In2AlP2Sb [Imm2], (010) surface, 8.5 Å film
functional: DFT (PBEsol)
ionization potential: 4.67 eV

β-lutetium pyrosilicate(110) surface, 15.9 Å thick film
functional: DFT (r2SCAN)
ionization potential: 6.93 eV

calcium chloride [R-3m], two-dimensional structure, number of layers: 1
functional: rev-vdW-DF2
ionization potential: 8.35 eV

lead tin selenide (Pb2SnSe3) [I4/mmm], (100) slab, 4.3 Å thick film
functional: DFT (r2SCAN)
ionization potential: 4.92 eV

ordered Mg0.5Zn0.5O(100) surface [Pmn2_1], 9.8 Å thick film
functional: HSE06@PBE
ionization potential: 7.23 eV

In4Ga2Se3S3, two-dimensional structure
functional: SCAN
ionization potential: 6.30 eV

ordered K0.4Na0.6Cl(100) surface [I4/mmm], 6.3 Å thick film
functional: r²SCAN0+D4
ionization potential: 7.37 eV

BAlP2(11-20) surface [R3m], 7.0 Å thick film
functional: DFT (PBEsol)
ionization potential: 5.39 eV

HgZnSe2 [R3m], (11-20) surface, 4.1 Å film
functional: DFT (r2SCAN)
ionization potential: 5.86 eV

ZrNCl [R-3m], sheet, 1 layer
functional: rev-vdW-DF2
ionization potential: 6.87 eV

chalcopyrite copper indium diselenide(110) surface [I-42d], 4.2 Å thick film
functional: PBEsol+D3(BJ)
ionization potential: 5.33 eV
experimental value: CuInSe2 (I-42d): ionisation energy = 5.65 eV (single crystal, (011) face, photoelectron spectroscopy)

ordered In0.5Al0.5As0.5Sb0.5(11-20) surface [R3m], 6.6 Å thick film
functional: DFT (PBE)
ionization potential: 4.96 eV

potassium indium sulfide (KInS2) [R-3m], (11-20) slab, 3.9 Å thick film
functional: DFT (r2SCAN)
ionization potential: 5.55 eV

Ga4TeS3, sheet
functional: PW91
remark: doubtful
ionization potential: 5.76 eV

In4NP2As(11-20) surface [R3m], 8.2 Å thick film
functional: DFT-LDA
ionization potential: 5.27 eV

ordered Al0.5Ga0.5P0.5As0.5(010) surface [Pmc2_1], 6.8 Å thick film
functional: PBEsol+D3
ionization potential: 5.18 eV

yttrium scandium indium nitride (YScInN3), slab cut parallel to the (010) plane, thickness ≈ 7 Å, indices referred to the ordered cell, La substituted for the outermost Y
functional: SCAN
ionization potential: 3.45 eV

MoSSe, two-dimensional structure
functional: DFT (r2SCAN)
ionization potential: 5.82 eV

CdHgZn2S4 [P3m1], (11-20) surface, 4.0 Å film
functional: HSE06@PBE
ionization potential: 6.77 eV

MgZn3O4 [R-3m], (11-20) surface, 6.1 Å film
functional: DFT (r2SCAN)
ionization potential: 5.26 eV

SnSiO4 [Cmmm], (010) surface, 9.8 Å film
functional: DFT (PBEsol)
ionization potential: 7.05 eV

tantalum pentoxide(010) surface [Cmmm], 13.0 Å thick film
functional: DFT (PBEsol)
ionization potential: 5.63 eV

InAlB2Sb4 [Cm], (010) surface, 4.0 Å film
functional: DFT (r2SCAN)
ionization potential: 5.27 eV

CuPt-ordered InGaAs2 [R3m], (11-20) surface, 6.3 Å film
functional: DFT (PBE)
ionization potential: 4.97 eV